In4NP2Sb (space group No. 156), P3m1 ordering, 30% unlike pairs by DFT (r2SCAN) => cell volume per atom 25.1 Å3/atom
ordered MnPt5As0.5P0.5 (space group No. 139), ferromagnetically ordered by HISS => cell volume per atom 15.3 Å3/atom
VAs (space group No. 109) by DFT (r2SCAN) => cell volume per atom 15.0 Å3/atom
Mg3RuPd2Si3 (space group No. 189) by PET-OMAD-S (machine-learned potential) => cell volume per atom 14.9 Å3/atom
Ni3CuAl2 (space group No. 156), under biaxial strain of +1.2% in the (11-20) plane by DFT (PBEsol) => cell volume per atom 11.9 Å3/atom
FePt3B4 (space group No. 25) by MACE-MPA-0 (machine-learned potential) => cell volume per atom 10.4 Å3/atom
Pd2ScTe3 (space group No. 164) by DFT (PBEsol) => cell volume per atom 23.1 Å3/atom
La3Pt2AuIn3 (space group P-62m) by HSEsol => cell volume per atom 23.6 Å3/atom
Zr2SnS2Se4 (space group P3m1) by r2SCAN+D3(BJ) => cell volume per atom 24.8 Å3/atom
SrPdCu4 (space group No. 187) by GAM => cell volume per atom 17.9 Å3/atom
Al3CoNi (space group No. 156) by DFT (LDA) => cell volume per atom 13.1 Å3/atom
AgCuHgSnTe4 (space group No. 82), uniaxially strained by -1.5% along [100] by SevenNet-0 (machine-learned potential) => cell volume per atom 32.9 Å3/atom
Ta8In (space group No. 139) by DFT (r2SCAN) => cell volume per atom 18.4 Å3/atom
W8SiC3 (space group R-3m) by DFT (PBEsol) => cell volume per atom 13.2 Å3/atom
ordered Sc0.125Al0.75Ga0.125N (space group No. 156), uniaxially strained by +3.6% along [0001] by DFT (r2SCAN) => cell volume per atom 11.2 Å3/atom
PbSbSe2I (space group No. 12), 3 GPa by PET-MAD-S 1.6+D3(BJ) (machine-learned potential) => cell volume per atom 29.9 Å3/atom
Ge2SiN4 (space group Fd-3m), -0.75% biaxial strain in the (001) plane by PET-OMat-S (machine-learned potential) => cell volume per atom 9.5 Å3/atom
PbCdSSe (space group No. 166) by DFT (PBEsol) => cell volume per atom 23.8 Å3/atom
Ni12AlSi3 (space group No. 123) by DFT (PBEsol) => cell volume per atom 10.5 Å3/atom
Cs2NaNbOF5 (space group No. 107), uniaxially strained by +0.5% along [110] by SevenNet-0 (machine-learned potential) => cell volume per atom 18.2 Å3/atom
CuF3 (space group C2/m) by PBEsol+D3 => cell volume per atom 12.0 Å3/atom
Zr2Ti3Ge4 (space group P21/c), +0.8% biaxial strain in the (001) plane by DFT (PBEsol) => cell volume per atom 16.9 Å3/atom
CoMo11 (space group Immm) by DFT (PBEsol) => cell volume per atom 15.0 Å3/atom
bcc Sn, 3 GPa by GFN1-xTB (tight binding) => cell volume per atom 19.3 Å3/atom; vs experiment: Sn (I41/amd) at ambient pressure: volume = 27.06 Å³/atom (298 K, diffraction)